Calculated properties

With PBEsol, we obtain for La2CoTiS6 (space group P4/mmm) a ΔEf of -1.4 eV/atom.
With r2SCAN, we obtain for Sn4S3Te5 (space group Pm) (on the lattice of W4S3Te5) a density of states within about 0.4 eV of the Fermi energy of 0.355 states/eV per atom.
With AM05, we obtain for Pd3P (space group Pnma) (+1.6% uniaxial strain along [010], other dimensions held) a density of states within about 0.4 eV of the Fermi energy of 0.387 states/eV per atom.
Calculations on AlVO4 (space group I41/a) with PBEsol yield a lowest Γ-point phonon frequency excluding acoustic modes (imaginary reported as negative) of -118.8 cm-1.
Calculations on Ga2TeS (space group P4/mmm) with PET-OMAD-S (machine-learned potential) yield a lowest Γ-point phonon frequency excluding acoustic modes (imaginary reported as negative) of -112.1 cm-1.
With LDA, we obtain for a two-dimensional structure of IrAsI an a-axis lattice constant of 3.745 Å, a mean nearest-neighbour distance of 2.529 Å, a thickness excluding van der Waals radii of 2.799 Å, a d_min(As–first shell) of 2.397 Å and a longest As–X distance (X = first-shell neighbor) of 2.397 Å.
With PET-MAD-S 1.6 (machine-learned potential), we obtain for Ga5AsSb4 (space group R3m) (+1% biaxial strain in the (10-10) plane) a strain energy of 1.899 meV/atom and a mean biaxial stress (tension positive) of 1.067 GPa.
With SevenNet-l3i5 (machine-learned potential), we obtain for InGa2AlS6 (space group R3) (remark: without LO-TO splitting) a top zone-centre optical mode of 348 cm-1.
With PBE0@PBE, we obtain for La2WO6 (space group P212121) (-1% uniaxial strain along [010]) a computed electronic band gap of 5.9 eV.
Calculations on Fe15Co (space group Pm-3m) (-1% uniaxial strain along [001]) with MACE-MPA-0 (machine-learned potential) yield a mean atomic volume of 12 A^3/atom.
With PET-MAD-S 1.6 (machine-learned potential), we obtain for BaAl4 (space group I4/mmm) a mean atomic volume of 24 A^3/atom.
Calculations on HfZrAs3Se (space group P4mm) (+2% biaxial strain in the (110) plane) with PET-OMat-S (machine-learned potential) yield a mean atomic volume of 20 A^3/atom.
With PET-OMat-S (machine-learned potential), we obtain for Ti3Co3Ge2Si (space group P-6) a compression modulus of 168 GPa.
With PBEsol, we obtain for Al8P7As (space group Cm) (-1% biaxial strain in the (010) plane) a mean atomic volume of 21 A^3/atom.
With PBE+D3(BJ), we obtain for GaAlN2 (space group R3m) a lowest Γ-point phonon frequency excluding acoustic modes (imaginary reported as negative) of 180.5 cm-1.
With PBE+U, we obtain for Cu4V3MnO8 (space group R-3m) an a-axis lattice constant of 6.151 Å and a lattice constant c of 15.37 Å.
Calculations on GaSc4N5 (space group I4/m) with PBEsol yield a compression modulus of 211 GPa.
Calculations on rock-salt BaS (space group Fm-3m) with PBE yield a mean atomic volume of 34 A^3/atom. When it is measured, the volume is 32.58 Å³/atom (diffraction).
Calculations on Sn7Ge3Pb2 (space group P3m1) with MACE-MPA-0 (machine-learned potential) yield a compression modulus of 34 GPa.
With PBE, we obtain for PtNi5 (space group P2/m) a ΔEf of 0.0 eV/atom.
Calculations on TaNO (space group C2/m) (+3% biaxial strain in the (001) plane) with PBEsol yield a longest Ta–X distance (X = first-shell neighbor) of 2.436 Å and an ε⊥ (normal to the (001) plane) of -1.505 %.
Calculations on PtNiAgCu5 (space group Pmm2) (+0.75% uniaxial strain along [001]) with PBE yield a mean atomic volume of 13 A^3/atom.
With PBE, we obtain for rutile HfO2 (space group P42/mnm) (+1% biaxial strain in the (001) plane) a static k value of 30. As measured, unstrained HfO2 (phase not stated) has a static permittivity of 25 (bulk value).
Calculations on Na2Zn2CSe (space group P4mm) with PET-OMat-S (machine-learned potential) yield an elastic constant C44 of 3.48 GPa, an isotropic Poisson ratio (VRH) of 0.360, a polycrystalline P-wave velocity of 3.850 km s⁻¹, a polycrystalline shear wave velocity of 1.802 km s⁻¹ and a Debye characteristic temperature from elastic data of 229.2 K.